Simulation summary

DFT (r2SCAN) gives TaCr$_2$Mn (F-43m) (remark: without LO-TO splitting) a highest phonon wavenumber at q = 0 (without LO–TO splitting) of 294 cm^-1.
optB88-vdW predicts that Ti$_2$Pb (Cmcm) has a volume of 19.2 Å3/atom.
HSE06+D3(BJ) gives Hf$_6$TeSe$_3$ (Amm2) a volume of 20.7 Å3/atom.
DFT (r2SCAN) gives Ir$_7$In (Fm-3m) a density of states within about 0.2 eV of the Fermi energy of 0.697 states/eV per atom.
HSE03 predicts that NbVAu$_2$ (P4/mmm) (biaxial ε$_∥$ = -0.75%, (110) plane) (remark: without LO-TO splitting) has a highest phonon wavenumber at q = 0 (without LO–TO splitting) of 199 cm^-1.
GLLB-SC predicts that tetragonal SiS$_2$ (uniaxially strained by -1.5% along [001]) has a calculated minimum vertical band gap of 5.443 eV.
DFT (r2SCAN) gives Cs$_2$Na$_2$OI$_2$ (I4/mmm) a volume of 35.2 Å3/atom.
PET-OMat-S (machine-learned potential) predicts that Cs$_3$LaY$_2$S$_6$ (Cm) (remark: without LO-TO splitting) has a highest phonon wavenumber at q = 0 (without LO–TO splitting) of 252 cm^-1.
B3LYP gives ZnCN$_2$ (R-3m) (ε$_{biax}$ = -2.4% in the (11-20) plane, all other strains zero) a calculated band gap of 3.68 eV. As measured, unstrained ZnCN2 (I-42d) has a band gap of 4.32 eV (indirect gap).
PET-OMAD-S (machine-learned potential) gives CsRbMg$_2$Cl$_6$ (Fm-3m) a transverse acoustic velocity v$_T$ in polycrystalline form of 2.581 km/s and a θ$_D$^el of 291.6 K.
DFT (r2SCAN) predicts that Pb$_7$Si (R3m) (remark: without LO-TO splitting) has a highest phonon wavenumber at q = 0 (without LO–TO splitting) of 264 cm^-1.
DFT (PBEsol) predicts that Ba$_2$CrSbO$_6$ (C2/m) (same cell size and shape as Sr$_2$CrSbO$_6$) has a largest atomic spin magnetic moment of 2.414 Bohr magnetons.
MS0 gives Mg$_3$Cu$_2$In (P4/mmm) (ε$_{biax}$ = +1.5% in the (001) plane, all other strains zero) a calculated band gap of 0.00 eV.
hybrid DFT (HSE06) predicts that MgGeN$_2$ (R-3m) has a calculated band gap of 3.88 eV. When MgGeN2 (Pna21) is measured, the band gap is 4.28 eV (film, optical transmittance).
r2SCAN+rVV10 gives Ti$_6$Sn$_2$O (Fm-3m) a ΔH$_f$ of -0.91 eV per atom.
DFT (r2SCAN) predicts that Tl2Se (P-3m1) has a unit cell dimension a of 4.452 Å, a lattice constant c of 5.814 Å, a crystal density of 8.115 g/cm3 and an average distance from each atom to its closest neighbor of 3.050 Å. In experiments on Tl2Se (tetragonal, P4/n), the density is 9.05 g/cm³.
DFT (PBEsol) predicts that ZnTaVO6 (P1) has a volume of 14.2 Å3/atom.
DFT (r2SCAN) predicts that Pb$_3$Si$_5$ (R3m) has a ΔH$_f$ of 0.38 eV per atom.
PET-OMat-S+D3(BJ) (machine-learned potential) predicts that LiTaOsSi (F-43m) has a bulk elastic modulus of 213 GPa.
DFT (PBEsol) predicts that CsB$_2$NbO$_6$ (R-3m) has a G$_{Hill}$ of 37.12 GPa, an isotropic Young's modulus in the Voigt–Reuss–Hill (VRH) scheme of 92.34 GPa, a Poisson's ratio (Voigt–Reuss–Hill average) of 0.244, a polycrystalline longitudinal sound velocity of 5.208 km/s and a transverse acoustic velocity v$_T$ in polycrystalline form of 3.031 km/s.
Hartree-Fock predicts that CuAlI$_4$ (I-4) has a calculated band gap of 10.40 eV.
PET-OMat-S (machine-learned potential) gives CsPbBr3 (Cmcm) a ΔH$_f$ of -1.45 eV per atom.
CHGNet 0.3.0 (machine-learned potential) gives Ni2Ga2Sn (P-3m1) (-4.5% biaxial strain in the (0001) plane) (remark: without LO-TO splitting) a highest phonon wavenumber at q = 0 (without LO–TO splitting) of 221 cm^-1.
MS2 gives K$_3$SbS$_3$ (R3m) a ΔH$_f$ of -1.02 eV per atom.